Simulation summary

Q: What does DFT-PBEsol give for α-elemental tin (Fd-3m, no. 227) ((111) plane strained biaxially by +2%)?
A: The atomic volume is 36 Å³ per atom.
Experimentally, unstrained Sn (Fd-3m) has a volume of 34.19 Å³/atom (diffraction).

Q: What does DFT-PBEsol give for C4TaTiV2 (R3m, no. 160) (remark: without LO-TO splitting)?
A: The top zone-centre optical mode is 729 1/cm.

Q: What does GW (G0W0 from PBE) give for HgMg3S4 (P-43m, no. 215) (under an applied pressure of 1 GPa)?
A: The calculated band gap Eg is 3.3 eV.

Q: What does rVV10 give for HfS3TeZr (P3m1, no. 156) ((0001) plane strained biaxially by +1.5%)?
A: The atomic volume is 25 Å³ per atom.

Task: estimate the DFT-r2SCAN result for dizinc titanate (Imma, no. 74).
Answer: atomic volume 11 Å³ per atom
Measurements on Zn2TiO4 (P4322) find a volume of 10.81 Å³/atom (diffraction).

Q: What does r²SCAN-L give for Al3PtZr2 (P3m1, no. 156)?
A: The near-Fermi-level density of states (DOS, window half-width ≈ 0.2 eV) is 0.724 states/eV per atom.

Task: estimate the DFT-PBEsol result for Ga4N3P (Cm, no. 8).
Answer: longitudinal sound speed in the polycrystalline material 6.697 km/s, isotropic aggregate VS 3.773 km/s and Debye temperature from elastic constants 527.0 K

Task: estimate the MACE-MPA-0 (machine-learned potential) result for InLaMgZn (F-43m, no. 216) (remark: without LO-TO splitting).
Answer: top zone-centre optical mode 174 1/cm

Task: estimate the DFT-PBEsol result for Co4GaY (F-43m, no. 216) (under uniaxial strain of -1% in the [001] direction).
Answer: atomic volume 13 Å³ per atom

Q: What does DFT-HSE06 give for NbV2 (I41/amd)?
A: The calculated band gap Eg is 0.0 eV.

Q: What does DFT-r2SCAN give for La2Na2S3Se (Cm, no. 8)?
A: The average bond length from Se to its 6 closest atoms is 3.017 Å and the average bond length from S to its 6 closest atoms is 2.963 Å.

Task: estimate the GLLB-SC result for distrontium germanide (Fm-3m, no. 225) (under uniaxial strain of -0.5% in the [111] direction).
Answer: calculated direct band gap 1.132 eV

Task: estimate the DFT-PBEsol result for CIr (P63/mmc, no. 194).
Answer: atomic volume 10 Å³ per atom

Task: estimate the DFT-r2SCAN result for Ta3Ti (P4/mmm, no. 123).
Answer: near-Fermi-level density of states (DOS, window half-width ≈ 0.2 eV) 1.587 states/eV per atom and mean Fermi speed 4.062 10⁵ m/s

Q: What does r²SCAN0 give for CaMo2O4 (I41/amd, no. 141)?
A: The calculated direct band gap is 3.767 eV and the largest on-site spin moment is 1.872 Bohr magnetons.

Q: What does DFT-HSE06 give for La4Pd2Zn3Ag3 (Fmm2)?
A: The atomic volume is 24 Å³ per atom.